## Al6WNb (Cmmm, orthorhombic), neutral vacancy on the Al sublattice (site 2 of 3), 32-atom supercell
DFT-PBEsol results
density of states within about 0.4 eV of the Fermi energy: 0.178 states/eV per atom

## Nb3W (Fm-3m)
PET-MAD-S 1.6 (machine-learned potential) results
transverse sound velocity v_t of the polycrystalline aggregate: 1.623 km s⁻¹
Debye temperature (elastic): 210.6 K

## SnNi3 (P63/mmc, hexagonal), neutral vacancy on the Sn sublattice, supercell size: 24 atoms, chemical potential limit: Sn-rich
SevenNet-l3i5 (machine-learned potential) results
E_f: 2.62 eV

## ordered Ba0.5Ca0.5Sb2 (Pm, monoclinic), Bi at the Sb position (site 4 of 4), 1/16 substitution
PW91 results
density of states within about 0.4 eV of the Fermi energy: 0.275 states/eV per atom

## Ti2GaAl (Pmmm)
DFT-PBE results
density of states within about 0.4 eV of the Fermi energy: 0.818 states/eV per atom

## Ge2Al2S5 (P-3m1, trigonal)
rev-vdW-DF2 results
calculated VBM–CBM gap: 0.00 eV

## Al4SiO8 (C2/m, monoclinic)
SevenNet-0 (machine-learned potential) results
bulk modulus K: 177 GPa
experiment: Al4SiO8 (mullite, Pbam): bulk modulus 166.5 GPa (single crystal, 298 K, derived from single-crystal elastic constants, resonant ultrasound spectroscopy)

## β-Ga2O3 (C2/m, monoclinic)
SevenNet-0 (machine-learned potential) results
average volume per atom: 11.0 Å3/atom
experiment: volume 10.44 Å³/atom (273 K, diffraction)

## Nb, (001) slab, around 10 angstroms thick, outermost niobium swapped out for titanium
DFT-PBEsol results
density of states within about 0.2 eV of the Fermi energy: 1.291 states/eV per atom

## Nb6AsP5 (Imm2, orthorhombic)
DFT-PBEsol results
a-axis length: 3.330 Å
b: 10.05 Å
c-axis lattice parameter: 11.33 Å
density: 6.892 g/cm^3
average distance from each atom to its closest neighbor: 2.524 Å
shortest nearest-neighbor distance: 2.514 Å

## ε-GaTe (P-6m2, hexagonal), 2D sheet, 3 ML
PBEsol+D3 results
EA: 4.00 eV

## PtNi (R-3m, rhombohedral)
MEAM (force field) results
average volume per atom: 13.2 Å3/atom